InGa2AlSb4 (P3m1, #156)
functional: r²SCAN+D3(BJ)
volume: 30 Å3/atom

Hf4ZnN2S (P-6m2, #187)
functional: DFT (r2SCAN)
volume: 15 Å3/atom

SrHfV2O8 (P-3m1, #164)
functional: DD-r²SCANH
computed band gap E_g: 5.9 eV

Pt3CuAl2 (P3m1, #156)
functional: WC
volume: 15 Å3/atom

Cd3MgS3Se (R3m, #160)
functional: DFT (r2SCAN)
volume: 26 Å3/atom

CdZn3S2Se2 (Amm2, #38)
functional: WC
CBM effective mass: 0.11 m₀

TiWCu (P4/nmm), +1.2% biaxial strain in the (110) plane
functional: DFT (PBEsol)
volume: 15 Å3/atom

ScIn2N3 (P-3m1, #164)
functional: PBEsol0
computed band gap E_g: 2.8 eV

MoNiSi2 (P4/nmm, #129)
functional: hybrid DFT (HSE06)
enthalpy of formation: -0.5 eV/atom

K2Li2PtO4 (C2/m, #12), uniaxial ε_[001] = +1%, ε_⊥ = 0
functional: DFT (r2SCAN)
lowest zone-centre optic mode frequency (negative when imaginary): 88.06 1/cm

SrTiIrGa (F-43m, #216)
functional: DFT (r2SCAN)
hole effective mass (harmonic mean over directions): 0.484 m₀
shear modulus (VRH average): 8.40 GPa
aggregate Young's modulus Y (VRH): 24.60 GPa
second-order elastic constant C11: 165.0 GPa
second-order elastic constant C12: 90.74 GPa

anti-NiAs-type NbN, under biaxial strain of +1% in the (11-20) plane
functional: DFT (PBEsol)
lowest zone-centre optic mode frequency (negative when imaginary): 169.9 1/cm

BaCaNi (P21/m, #11), [100] axis strained uniaxially by +1%
functional: r²SCAN+rVV10
strain energy E_s: 0.150 meV per atom
uniaxial stress σ (positive in tension): 0.137 GPa

Sn2PtS6 (C2/m, #12)
functional: rVV10
volume: 22 Å3/atom

wurtzite ZnO (P63mc)
functional: GW (G0W0@PBE)
computed minimum vertical band gap: 2.022 eV
experimental value: band gap = 3.37 eV (powder, 10 K, photoluminescence)

TiVCo2Sb2 (P-4m2, #115)
functional: rSCAN
remark: doubtful: it includes the strain energy of another functional's geometry
enthalpy of formation: -0.4 eV/atom